First-principles data

In the lab, V (Im-3m) shows a plasma energy of 5.2 eV.
Q: What does PBEsol give for V (space group Im-3m)?
A: The density of states within about 0.4 eV of the Fermi level is 1.632 states/eV per atom, the Drude plasma energy (mean over directions) is 8.081 eV and the resistivity times mean free path, ρλ (mean over directions) is 3.507 10⁻¹⁶ Ω m².

Q: What does PBEsol give for LaScTaNbO₈ (space group Cm, monoclinic) (superlattice period 2 + 2)?
A: The calculated band gap is 2.89 eV.

Task: estimate the PBE0@PBE result for a two-dimensional crystal of HfSSe (bilayer, parallel stacking, S over Hf).
Answer: calculated band gap 2.01 eV

Q: What does r2SCAN give for a two-dimensional crystal of GaSe?
A: The electron affinity is 3.62 eV.

Q: What does HSE06@PBE give for a two-dimensional crystal of CdI₂?
A: The calculated band gap is 3.29 eV.

Task: estimate the r2SCAN result for AlGaP₂O₈ (space group C2, monoclinic) (superlattice period 2 + 2).
Answer: mean electron effective mass 0.62 m_e

Q: What does LDA give for WMoSe₄ (space group P6̄m2, hexagonal)?
A: The volume is 19.6 Å³/atom.

Task: estimate the PBE result for Hf₂N (space group P4₂/mnm, tetragonal).
Answer: volume 15.5 Å³/atom

As measured, GaAs0.5Sb0.5 (alloy, F-43m) has a band gap of 0.81 eV.
Q: What does PBEsol+D3 give for Ga2SbAs (space group Pmn21) (4 + 4 superlattice)?
A: The calculated band gap is 0.00 eV.

Task: estimate the PBE+D3(BJ) result for a two-dimensional crystal of HfSe₂ (bilayer, parallel stacking, Se above subsurface Se).
Answer: electron affinity 5.03 eV

Task: estimate the MACE-MPA-0 (machine-learned potential) result for TaWSiGe (space group Pmm2) (1 + 1 superlattice) (remark: doubtful: it relaxed to a cell whose proportions differ from the given one's by over 8%).
Answer: volume 16.0 Å³/atom

Task: estimate the PBEsol result for Mn2NiCuBiSb (space group Pmm2) (1 + 1 superlattice).
Answer: density 8.686 g/cm³, mean distance to the nearest neighbour 2.565 Å, lattice constant a 4.219 Å, lattice constant b 4.228 Å, lattice constant c 6.033 Å and mean distance from Sb to its 10 nearest neighbours 2.821 Å

Task: estimate the LDA result for WAlN₂ (space group P3m1, trigonal).
Answer: density of states within about 0.4 eV of the Fermi level 0.544 states/eV per atom

Q: What does PET-OMat-S (machine-learned potential) give for GaAlS₃ (space group Cc, monoclinic)?
A: The bulk modulus is 28 GPa.

Task: estimate the MACE-MPA-0 (machine-learned potential) result for TaNbAsP (space group Pmn2₁, orthorhombic) (superlattice period 2 + 2).
Answer: bulk modulus 204 GPa

Q: What does PET-OMat-S (machine-learned potential) give for Lu₂PBi (space group R3̄m, rhombohedral)?
A: The volume is 25.2 Å³/atom.

Task: estimate the HSE03 result for a two-dimensional crystal of GeSSe (bilayer, parallel stacking, Se over Ge) (remark: doubtful: the step to a band edge, which was taken from another method's bands, may not hold here).
Answer: ionization energy 6.08 eV

Task: estimate the PBEsol result for Ti₂Sn (space group P6₃/mmc, hexagonal).
Answer: formation energy -0.41 eV/atom

Task: estimate the r2SCAN result for Mg2SnSiO6 (space group R3).
Answer: calculated band gap 3.99 eV

Q: What does r2SCAN+rVV10 give for a two-dimensional crystal of ZrS₂?
A: The ionization energy is 6.72 eV.

Task: estimate the PET-OMat-S+D3(BJ) (machine-learned potential) result for a two-dimensional crystal of PtSSe (2L, θ = 180°, Se atop S).
Answer: binding energy of the two layers 0.303 J/m²

Task: estimate the PBEsol result for Sn₂SSe (space group R3̄m, rhombohedral).
Answer: formation energy -0.45 eV/atom

Q: What does PBEsol give for CdHgZn₂Se₂Te₂ (space group Pc, monoclinic) (superlattice period 2 + 2)?
A: The volume is 28.1 Å³/atom.

Q: What does SevenNet-l3i5+D3(BJ) (machine-learned potential) give for HfZrSn₂S₆Se₂ (space group P3m1, trigonal) (superlattice period 1 + 1)?
A: The volume is 22.9 Å³/atom.

As measured, AlAs (F-43m) has a volume of 22.67 Å³/atom (diffraction).
Q: What does GFN1-xTB (tight binding) give for wurtzite AlAs?
A: The volume is 21.7 Å³/atom.

Q: What does PBE give for Fe2NiPtB4 (space group Pm) (2 + 2 superlattice) (remark: doubtful: it includes the strain energy of another functional's geometry)?
A: The formation energy is -0.20 eV/atom.

Task: estimate the PBE result for a two-dimensional crystal of TaSe₂ (two stacked monolayers, same orientation, selenium over hollow sites).
Answer: calculated band gap 0.00 eV

Task: estimate the revPBE result for layered perovskite Li₂SrTa₂O₇ (space group I4/mmm, tetragonal).
Answer: hole mass (harmonic mean over directions) 1.545 m_e

Task: estimate the SevenNet-l3i5 (machine-learned potential) result for Co₆NiPd (space group Pmm2, orthorhombic) (superlattice period 1 + 1).
Answer: bulk modulus 187 GPa

Q: What does LDA give for a two-dimensional crystal of MoSe₂?
A: The ionization energy is 5.40 eV.

Q: What does PBE+D3(BJ) give for a two-dimensional crystal of MoS₂ (bilayer, parallel stacking, S over S)?
A: The electron affinity is 4.16 eV.

Q: What does PBEsol give for CuAgPdSn (space group P2₁, monoclinic) (superlattice period 2 + 2)?
A: The mean distance from Ag to its 12 nearest neighbours is 2.857 Å and the mean distance from Cu to its 12 nearest neighbours is 2.790 Å.